How well do first-principles methods describe ZrB12 (Fm-3m)?

### Debye temperature
| source | value | notes |
|---|---|---|
| DFT (r2SCAN) | 1275 K | calculated |
| expt. | 970 K | cubic dodecaboride (UB12 type), single crystal, 0 K, calorimetric, relaxation calorimetry |
| expt. | 280 K | UB12 type, polycrystal, resistivity |
| expt. | 300 K | UB12 type, single crystal, Bloch-Grüneisen resistivity fit |

### C11
| source | value | notes |
|---|---|---|
| DFT-PBEsol | 442 GPa | calculated |
| HSE06+D3 | 477 GPa | calculated |
| hybrid DFT (HSE06) | 460 GPa | calculated |
| revTPSS | 447 GPa | calculated |
| MS2 | 478 GPa | calculated |
| r2SCAN+D4 | 456 GPa | calculated |
| DFT (LDA) | 460 GPa | calculated |
| optB88-vdW | 436 GPa | calculated |
| DFT-PBE | 435 GPa | calculated |
| vdW-DF3-opt2 | 440 GPa | calculated |
| PBE0 | 438 GPa | calculated |
| vdW-DF2 | 423 GPa | calculated |
| RPBE | 421 GPa | calculated |
| DFT (r2SCAN) | 449 GPa | calculated |
| expt. | 443 GPa | low-temperature measurement |

### Superconducting temperature
| source | value | notes |
|---|---|---|
| anisotropic Eliashberg theory in r2SCAN | 5.2 K | calculated |
| anisotropic Eliashberg theory in PBEsol | 2.6 K | calculated |
| isotropic Eliashberg theory in r2SCAN | 5.2 K | calculated |
| DFT (r2SCAN) | 5.2 K | calculated |
| r2SCAN, by Allen and Dynes formula | 6.5 K | calculated |
| r2SCAN, by McMillan's formula | 6.3 K | calculated |
| isotropic Eliashberg theory in PBEsol | 2.7 K | calculated |
| expt. | 6 K | UB12 type, single crystal |
| expt. | 5.82 K | - |